First-principles data

When beta-GaSe (space group P6₃/mmc, #194) is calculated with HSE06@PBE, the theoretical Eg^dir is 1.598 eV. Experimentally, it has a smallest direct gap of 1.97 eV (powder, diffuse reflectance). We ran PBE on the Co₃Cu(111) surface (space group Pm3̄m, #221) (4.1 Å slab) and found that its workfunction is 5.0 eV.